| Formula | Space group | System | measured | Functional | Result |
|---|---|---|---|---|---|
| palladium diselenide (PdSe$_{2}$) | Pa$\bar{3}$, no. 205 | (110)-plane biaxial strain: -0.75% | unstrained PdSe2 (distorted pyrite-type orthorhombic, Pbca): density 6.77 g/cm³ | r2SCAN meta-GGA | density 7.276 g/cm³; mean distance to the nearest neighbour 2.461 Å; shortest distance from Pd to its first shell of neighbours 2.595 Å; longest distance from Pd to its first shell of neighbours 2.636 Å; strain normal to the (110) plane 0.997 % |
| Sn2SiGeO8 | Imm2 | - | - | DFT (PBEsol) | lattice constant a 6.440 Å; lattice constant b 6.469 Å; lattice constant c 6.008 Å; density 6.184 g/cm³; mean distance to the nearest neighbour 1.862 Å |
| MoAl$_{2}$ | I4$_{1}$/amd, no. 141 | - | - | DFT (PBE) | lattice constant a 3.899 Å; lattice constant c 24.06 Å; density 5.443 g/cm³; mean distance to the nearest neighbour 2.641 Å; shortest distance from Mo to its first shell of neighbours 2.638 Å; longest distance from Mo to its first shell of neighbours 3.107 Å |
| ordered Hf$_{0.375}$Ti$_{0.625}$Si | Pmm2, no. 25 | - | - | optB88-vdW | density of states within about 0.4 eV of the Fermi level 0.528 states/eV per atom |
| rock-salt SiC | Fm-3m | +1.2% uniaxial strain along [111] | unstrained SiC (R3m): volume 10.33 Å³/atom (diffraction) | DFT (PBEsol) | volume 8.4 Å³ per atom |
| TiVO$_{4}$ | I$\bar{4}$m2, no. 119 | (110)-plane biaxial strain: +1.2% | - | DFT (PBEsol) | volume 11.1 Å³ per atom |
| ordered Mg$_{0.375}$Cd$_{0.5}$Hg$_{0.125}$Se | Pm, no. 6 | (010)-plane biaxial strain: -2% | - | revPBE+D3 | hole mass (harmonic mean over directions) 0.376 m_e; energy relative to the unstrained cell 2.014 meV/atom; mean in-plane stress, positive in tension -0.549 GPa |
| pyrite-type magnesium ditelluride | - | (111)-plane biaxial strain: -1.5% | - | DFT-LDA | energy relative to the unstrained cell 3.497 meV/atom; mean in-plane stress, positive in tension -1.379 GPa |